At the r2SCAN+rVV10 level, Mn3AlAs3 in Cm shows a V/N of 18.6 Å^3/atom.

According to r2SCAN+rVV10, BeAl2Ge2As4 in P-421m has a V/N of 21.4 Å^3/atom.

According to r2SCAN+U, cobalt niobium fluoride (CoNbF₆) in C2/c, no. 15 has a V/N of 13.2 Å^3/atom.

According to r2SCAN+U, nickel tungsten oxide (Ni₂WO₅) in P-1, no. 2 has a V/N of 10.5 Å^3/atom.

At the r2SCAN+rVV10 level, ZnCr2ZrSe6 in Pmc21 shows a V/N of 22.2 Å^3/atom.

According to r2SCAN+U, manganese oxide (Mn₂O₃) in Fdd2, no. 43 has a V/N of 10.1 Å^3/atom. Experiment gives Mn2O3 (Ia-3) a volume of 10.44 Å³/atom (diffraction).

According to r2SCAN+rVV10, cadmium zinc tin antimonide (CdZnSn₂Sb₄) in P-42c, no. 112 has a V/N of 32.7 Å^3/atom.

At the r2SCAN level, Co₃Cd₄Sn₃ intermetallic in Im-3m, no. 229 shows a V/N of 19.4 Å^3/atom.

At the r2SCAN level, Al₂Zn₂HgNb₂Si₂ in Amm2, no. 38 shows a V/N of 16.4 Å^3/atom.

At the r2SCAN+rVV10 level, NiSe4 in P21 shows a V/N of 22.9 Å^3/atom.

According to r2SCAN+rVV10, MoYSbO₇ in P2₁/c, no. 14 has a V/N of 12.5 Å^3/atom.

At the r2SCAN level, LaBaSbO₅ in I4/mmm, no. 139 shows a V/N of 16.8 Å^3/atom.

At the r2SCAN+rVV10 level, titanium selenide (Ti₃Se₇) in P-1, no. 2 shows a V/N of 22.1 Å^3/atom.

According to r2SCAN, VO₂F in P2₁/c, no. 14 has a V/N of 11.5 Å^3/atom.

According to HSE06, CsVWO6 in Ima2 has a V/N of 14.8 Å^3/atom.

According to r2SCAN+D4, Bi2Se3 in C2/m has a V/N of 30.1 Å^3/atom. In experiments on Bi2Se3 (R-3m), the volume is 28.38 Å³/atom (diffraction).

At the r2SCAN level, iron palladium nitride (Fe₂₁Pd₇N₆) in R-3, no. 148 shows a V/N of 11.6 Å^3/atom.

According to r2SCAN, Be3SiB2 in P42/nmc has a V/N of 8.6 Å^3/atom.

At the r2SCAN+rVV10 level, lanthanum magnesium indium arsenide (LaMg₃InAs₄) in P3m1, no. 156 shows a V/N of 25.9 Å^3/atom.

At the r2SCAN level, V₇Sn intermetallic in Im-3m, no. 229 shows a V/N of 14.4 Å^3/atom.

According to r2SCAN+rVV10, AlBSF₄ in P2₁/c, no. 14 has a V/N of 12.1 Å^3/atom.

According to r2SCAN+rVV10, Bi₄O₅S in C2/m, no. 12 has a V/N of 17.5 Å^3/atom.

At the r2SCAN level, RbAgSnBi₂ intermetallic in Pnma, no. 62 shows a V/N of 37.2 Å^3/atom.

At the r2SCAN level, YCu₂ intermetallic in P6/mmm, no. 191 shows a V/N of 18.2 Å^3/atom. As measured, YCu2 (Imma) has a volume of 18.07 Å³/atom (diffraction).

According to r2SCAN+rVV10, C₃HBN in P-3m1, no. 164 has a V/N of 7.4 Å^3/atom.

At the r2SCAN+rVV10 level, rhodium niobium fluoride (RhNbF₈) in P-1, no. 2 shows a V/N of 13.4 Å^3/atom.

At the r2SCAN+rVV10 level, chromium niobium selenide (CrNb₃Se₈) in P-3m1, no. 164 shows a V/N of 22.1 Å^3/atom.

According to r2SCAN, ScAl(BO3)2 in R-3 has a V/N of 8.9 Å^3/atom.

At the r2SCAN level, BaTa3Zn5 in P-6m2 shows a V/N of 20.2 Å^3/atom.

According to r2SCAN, Mn₂FeAl₂ intermetallic in I4/mmm, no. 139 has a V/N of 13.1 Å^3/atom.

According to r2SCAN, Be₄BP in R-3m, no. 166 has a V/N of 9.7 Å^3/atom.

According to r2SCAN, PaUOs4 in F-43m has a V/N of 17.9 Å^3/atom.